DFT results

Pb7Zr10 (P-31m, #162) / PBEsol / mean atomic volume: 22.9 Å³/atom
Al2GaBN4 (Fmm2, #42) / PBEsol / calculated E_gap: 2.74 eV
Pd2Si (Pnma) / PBE (remark: without LO-TO splitting) / maximum zone-center phonon frequency (no LO-TO splitting): 406 cm⁻¹
Ni3Pd3InSn (Pmm2) / PBEsol / formation energy per atom: 0.11 eV atom⁻¹
PbCsFBr2 (P4/mmm, #123), -2.25% uniaxial strain parallel to [110] / WC / calculated E_gap: 1.42 eV
AlBN2 (P-4m2) / MACE-MPA-0 (machine-learned potential) / mean atomic volume: 8.1 Å³/atom
γ-Zn3P2O8 (P21/c), +2% uniaxial strain along [010], other dimensions held / PBEsol / average nearest-neighbor distance ⟨dNN⟩: 1.640 Å / shortest center-to-vertex distance in the Zn coordination polyhedron: 1.936 Å / d_max from Zn to its first coordination shell: 2.280 Å
ordered Ni2Si0.25Ge0.75 (P-6m2, #187) / r2SCAN / D(E) averaged from about 0.4 eV below to about 0.4 eV above EF: 0.513 states/eV per atom
TaNb3Se8 (P2/m) / r2SCAN / mean atomic volume: 22.5 Å³/atom
ordered BaHf0.5Zr0.5As2 (P4mm, #99) / PBEsol / formation energy per atom: -1.02 eV atom⁻¹
ZrHfN (Pmn2_1, #31) / r2SCAN / electronic density of states at the Fermi level N(EF): 0.428 states/eV per atom
MoWTaP3 (Cm, #8), under biaxial strain of -3% in the (100) plane, other dimensions fixed / PET-MAD-S 1.6 (machine-learned potential) / E_strain: 40.34 meV per atom / average in-plane stress (tensile positive): -15.69 GPa
Ni3Ge5As6 (I-43m, #217) / PBE / calculated k-mesh bandgap (can be wider than the actual bandgap, values under 0.1 eV given as 0): 0.00 eV
ordered W0.5Mo0.5Co3 (P-6m2, #187), +2% [11-20] uniaxial strain, lateral dimensions fixed / vdW-DF2 / D(E) averaged from about 0.2 eV below to about 0.2 eV above EF: 0.710 states/eV per atom / spin polarisation in the vicinity of the Fermi level: -17.98 % / maximum local spin moment: 0.389 μ_B
GaLiTe2 (R-3m, #166) / PBE / ρ_calc: 5.517 g/cc / average nearest-neighbor distance ⟨dNN⟩: 2.894 Å / lattice parameter along the a axis: 4.036 Å / average distance from the Li site to its 6 nearest neighbors: 2.996 Å
alpha-PtO2 (P-3m1), +1.2% biaxial strain in the (0001) plane / PBE0@PBE / calculated Eg (direct): 4.122 eV
ordered Mg2Hf0.5Ti0.5O4 (P222_1, #17), +2.4% equibiaxial strain in (001) / HSE06 / calculated E_gap: 5.32 eV
In4B4As3Bi5 (Pmm2, #25), fixed In4B4As3Sb5 cell / PBEsol / average nearest-neighbor distance ⟨dNN⟩: 2.363 Å / average distance from the Bi site to its 2 nearest neighbors: 2.355 Å
MnCs3Br5 (I4/mcm, #140) / TPSS / magnetization M: 0.56 μB per atom
Bi2O2Te (R3m, #160), at a pressure of 4 GPa / rev-vdW-DF2 / relative change in volume ΔV/V0: -7.133 %
CaTiO3 (Amm2) / GW (G0W0@PBE) / calculated E_gap: 4.05 eV [measured: CaTiO3 (orthorhombic perovskite, Pnma): band gap = 3.62 eV (powder, 300 K, UV-vis diffuse reflectance)]
Hg3SSeTe (P3m1) / Stillinger-Weber (force field) / G_Hill: 16.77 GPa / Hill-averaged Young's modulus: 45.31 GPa / C11: 72.07 GPa / C12: 39.00 GPa / C13: 38.13 GPa / C33: 82.42 GPa
V7TaN8 (Fmm2, #42) / PET-OMat-S (machine-learned potential) / mean atomic volume: 8.9 Å³/atom
Ga4Fe (Im-3m, #229) / PET-OMat-S (machine-learned potential) / VRH Poisson's ratio: 0.281 / longitudinal wave velocity of the polycrystalline aggregate: 4.797 km/s / aggregate shear-wave velocity VS: 2.645 km/s / Debye temperature from elastic wave velocities: 339.3 K
4H-ZnS, initialized in the P63mc phase / HSE06 / calculated Eg (direct): 3.283 eV [measured: band gap = 3.85 eV (4H)]
Sn3GeTe4 (R3m), +1.2% biaxial strain in the (10-10) plane / PBEsol / E_strain: 1.592 meV per atom / average in-plane stress (tensile positive): 0.774 GPa
BeS2 (Cccm, #66), +1.5% equibiaxial strain in (001) / PBE+D3 / calculated E_gap: 1.05 eV
Ni11Fe4Mn (Cm, #8), -1.2% equibiaxial strain in (010) / MEAM (force field) / E_strain: 2.459 meV per atom / average in-plane stress (tensile positive): -2.934 GPa
PbMgSSe (R3m, #160) / GW (G0W0@PBE) / calculated Eg (direct): 1.700 eV
zinc-blende AlN, +0.8% equibiaxial strain in (110) / HSE06@PBE / calculated E_gap: 4.53 eV [measured: unstrained AlN (zinc blende, F-43m): band gap = 5.34 eV (indirect)]
Al2GaAs3 (P3m1, #156), +2% equibiaxial strain in (11-20) / HSE06@PBE / calculated Eg (direct): 1.539 eV
ordered Cd0.5Zn0.5S0.5Se0.5 (Pmm2, #25), at a pressure of 0.5 GPa / HSE06@PBE / calculated Eg (direct): 1.960 eV [measured: Cd0.5Zn0.5S0.5Se0.5 (wurtzite, P63mc): band gap = 2.43 eV (film, 300 K, optical transmission)]